{"compound": "AgBiO₂", "space_group": "P4mm, #99", "system": "at p = 3 GPa", "method": "GGA-PBE", "volume [Å³ per atom]": 15.5}
{"compound": "GaAlO3", "space_group": "R-3", "system": "on the lattice of GaFeO3", "method": "GGA-PBE", "calculated smallest direct gap [eV]": 3.316, "experiment": "GaAlO3 (alloy, R-3c): band gap 6.45 eV (film, XPS energy-loss onset)"}
{"compound": "CoPtSi2", "space_group": "P21", "system": "-3% biaxial strain in the (001) plane", "method": "GGA-PBE", "volume [Å³ per atom]": 12.9}
{"compound": "Co₂NiAs₂O₈", "space_group": "P2₁/c, #14", "method": "PBE+U", "formation energy [eV per atom]": -1.56}
{"compound": "Si₈C₇Ge", "space_group": "Pm, #6", "system": "(100) plane strained biaxially by +2%, remaining dimensions unchanged", "method": "GGA-PBE", "calculated band gap [eV]": 0.00}
{"compound": "SrCaGaTaO₆", "space_group": "I4̄, #82", "system": "under biaxial strain of +3.6% in the (001) plane", "method": "MACE-MPA-0 (machine-learned potential)", "energy relative to the unstrained cell [meV/atom]": 20.59, "mean in-plane stress, positive in tension [GPa]": 6.978}
{"compound": "Pb₂OS", "space_group": "R3̄m, #166", "method": "WC", "formation energy [eV per atom]": -0.85}
{"compound": "WNbCSi", "space_group": "R3m, #160", "method": "MACE-MPA-0 (machine-learned potential)", "lowest optical phonon at the zone centre (negative if imaginary) [cm⁻¹]": 96.93}
{"compound": "Na₄LiBr₅", "space_group": "I4/mmm, #139", "method": "PET-MAD-S 1.6 (machine-learned potential)", "remark": "without LO-TO splitting", "highest zone-center phonon frequency [cm⁻¹]": 242}
{"compound": "MoCr₂Si₆", "space_group": "C222, #21", "system": "under biaxial strain of -2.4% in the (001) plane", "method": "HSE06 hybrid DFT", "calculated band gap [eV]": 1.05}
{"compound": "ScPb₂NbO₆", "space_group": "Amm2, #38", "system": "under biaxial strain of -2% in the (100) plane", "method": "HSEsol", "calculated band gap [eV]": 3.80, "experiment": "unstrained ScPb2NbO6 (alloy, Pm-3m): band gap 3.2 eV (optical absorption edge)"}
{"compound": "tetragonal tungstia", "space_group": "P4/ncc, #130", "system": "under biaxial strain of -3% in the (100) plane", "method": "PET-OMAD-S (machine-learned potential)", "volume [Å³ per atom]": 13.0, "experiment": "unstrained WO3 (P4/ncc): volume 13.74 Å³/atom (diffraction)"}
{"compound": "GeSn₅O₆", "space_group": "Cm, #8", "system": "with the lattice vectors of CdSn₅O₆", "method": "HSE06@PBE", "calculated band gap [eV]": 1.22}
{"compound": "strontium dibromide", "space_group": "P4₂/mnm, #136", "method": "AM05", "calculated smallest direct gap [eV]": 4.762}
{"compound": "GaAl₂BP₄", "space_group": "Pm, #6", "system": "under biaxial strain of -1% in the (001) plane", "method": "GFN1-xTB (tight binding)", "volume [Å³ per atom]": 19.0}
{"compound": "InGaAlSb₃", "space_group": "Imm2, #44", "system": "under biaxial strain of +1% in the (100) plane", "method": "PET-OMat-S (machine-learned potential)", "lowest optical phonon at the zone centre (negative if imaginary) [cm⁻¹]": 43.79}
{"compound": "Zr₂MoRu₃Si₃", "space_group": "Amm2, #38", "method": "PET-OMat-S (machine-learned potential)", "remark": "without LO-TO splitting", "highest zone-center phonon frequency [cm⁻¹]": 413}
{"compound": "Na₂Ag₈Te₃Se₃", "space_group": "Pmm2, #25", "method": "MACE-MPA-0 (machine-learned potential)", "formation energy [eV per atom]": -0.25}
{"compound": "TiVMoN₃", "space_group": "P3m1, #156", "system": "at p = 4.5 GPa", "method": "GGA-PBE", "volume [Å³ per atom]": 9.3}
{"compound": "CrFe₂Al", "space_group": "Fm3̄m, #225", "method": "GGA-PBEsol", "density of states within about 0.2 eV of the Fermi level [states/eV per atom]": 1.005, "mean Fermi velocity [10⁵ m/s]": 1.282, "spin polarisation near the Fermi level [%]": 81.59, "largest spin moment on one atom [μB]": 0.952}
{"compound": "cinnabar-type cadmium(II) telluride", "method": "GGA-PBE", "bulk modulus [GPa]": 39, "experiment": "CdTe (F-43m): bulk modulus 42.1 GPa"}
{"compound": "Sc3AlO6", "space_group": "Pm", "method": "SevenNet-l3i5 (machine-learned potential)", "volume [Å³ per atom]": 11.8}
{"compound": "Ni₃AgInBi", "space_group": "P3m1, #156", "method": "PET-OMat-S (machine-learned potential)", "bulk modulus [GPa]": 106}
{"compound": "Li₂SrTaNbSe₇", "space_group": "Cmmm, #65", "method": "GGA-PBE", "formation energy [eV per atom]": -0.95}